DFT results

Task: estimate the PBE result for GaAlN2 in P3m1.
Answer: computed minimum direct band gap 2.587 eV

Task: estimate the PBE+D4 result for TlGaP2 in R3m (on the lattice of TlInP2) (remark: without LO-TO splitting).
Answer: highest phonon wavenumber at q = 0 (without LO–TO splitting) 293 cm⁻¹

Task: estimate the LDA result for w-BN (at 2 GPa) (remark: without LO-TO splitting).
Answer: highest phonon wavenumber at q = 0 (without LO–TO splitting) 1137 cm⁻¹
Experimentally, BN (hexagonal, AA' stacking, P63/mmc) at ambient pressure has a highest zone-centre phonon of 1366 cm⁻¹ (Raman spectroscopy).

Q: What does r2SCAN give for W4MoC5 in Cm (-2% uniaxial strain along [010])?
A: The volume is 10.3 Å³ per atom.

Q: What does rSCAN give for TaNbN2 in Pmm2?
A: The density of states within about 0.4 eV of the Fermi energy is 0.068 states/eV per atom.

Q: What does SevenNet-0 (machine-learned potential) give for hawleyite (CdS)?
A: The volume is 26.2 Å³ per atom.
As measured, CdS (F-43m) has a volume of 24.81 Å³/atom (diffraction).

Q: What does LDA give for δ′-Ti2N in I41/amd (-2.4% biaxial strain in the (001) plane)?
A: The density of states within about 0.2 eV of the Fermi energy is 0.382 states/eV per atom.

Q: What does RPBE give for GaTaC2 in P6_3mc?
A: The hole eff. mass (directional harmonic avg.) is 0.727 m_0.